Computed values

crystal	space group	case	theory	remark	result	experiment
Ag2CdVTe4	No. 121	-1.5% uniaxial deformation along [001]	SevenNet-0 (machine-learned potential)	without LO-TO splitting	highest-frequency Γ mode without LO–TO splitting 201 cm-1	-
B5P3AsSb	R3m	-	r2SCAN meta-GGA	-	lowest zone-centre optic mode frequency (negative when imaginary) 95.04 cm-1	-
LiBeP	No. 129	+0.75% uniaxial deformation along [001]	PBEsol+D3(BJ)	-	volume per atom 12.2 Å³ per atom	unstrained LiBeP (P4/nmm): volume 13.15 Å³/atom (diffraction)
TiNb	No. 227	-	r2SCAN meta-GGA	-	volume per atom 17.5 Å³ per atom	-
lithium azide	No. 12	-	DFT (PBEsol)	-	εs 9.4	-
eta-AuSn4	No. 68	(001) in-plane biaxial strain of +1.6%, no out-of-plane cell relaxation	MACE-MPA-0 (machine-learned potential)	-	strain energy Es 4.529 meV per atom; mean in-plane normal stress in the tension-positive convention 1.650 GPa	-
AgBS2	No. 122	(001) in-plane biaxial strain of -3%, no out-of-plane cell relaxation	HSE06 hybrid DFT	-	computed bandgap 2.81 eV	-
Mg2NiZn	Fm-3m	-	r2SCAN meta-GGA	-	enthalpy of formation -0.08 eV atom⁻¹	-
Sc2RuCo	No. 225	-	r2SCAN meta-GGA	-	unit-cell parameter a 6.298 angstrom; density 6.644 g/cm³; mean nearest-neighbour distance 2.727 angstrom	-
Cd4ZnSeTe4	No. 119	(001) in-plane biaxial strain of -2.25%, no out-of-plane cell relaxation	r²SCAN0	-	computed bandgap 2.49 eV	-
SnGeTiO6	No. 149	at the lattice parameters of SnGeSiO6	evGW0@r²SCAN	-	computed minimum vertical band gap 5.854 eV	-
Tl3SbS3	No. 8	at the lattice parameters of In3SbS3	r2SCAN meta-GGA	-	lowest zone-centre optic mode frequency (negative when imaginary) -39.40 cm-1	-
W2Nb2S4Te3Se	No. 6	-	r²SCAN+rVV10	-	electronic DOS in a window of about ±0.4 eV centered on the Fermi energy 0.394 states/eV per atom; frequency of the highest optical mode at Γ in the computed cell 384.7 cm-1	-
ZrCoNiZn	No. 216	+0.5% uniaxial deformation along [111]	HSE06 hybrid DFT	without LO-TO splitting	highest-frequency Γ mode without LO–TO splitting 233 cm-1	-
InGaAsBi	No. 156	-	r2SCAN meta-GGA	without LO-TO splitting	highest-frequency Γ mode without LO–TO splitting 234 cm-1	-
MgZnSc4O8	R3m	-	HSE06+BSE	-	Eb^exc of the direct-exciton ground state 0.658 eV; energy of the lowest optically active exciton 5.104 eV; n at 589 nm including e–h interaction 1.993	-